Computed values

SevenNet-l3i5 (machine-learned potential) predicts that SiO2 (space group P6322, hexagonal) has a volume of 16.3 Å³/atom. Experimentally, SiO2 (P3221) has a volume of 12.55 Å³/atom (diffraction).

TASK gives Sn2H2Cl4 (space group P21/c) (remark: doubtful) a mean electron effective mass of 2.26 m_e.

DFT-r2SCAN gives sodium manganese bismuth oxide (Na3Mn2BiO6) (space group C2, monoclinic) a calculated band gap of 1.29 eV.

DFT-PBEsol gives intermetallic W2CoNiAl4 (space group P4mm, tetragonal) a density of states within about 0.2 eV of the Fermi level of 0.553 states/eV per atom, a shear modulus (Hill average) of 84.60 GPa, a Young's modulus (Hill average) of 221.8 GPa, an elastic constant C11 of 371.0 GPa, an elastic constant C12 of 92.55 GPa and an elastic constant C13 of 147.3 GPa.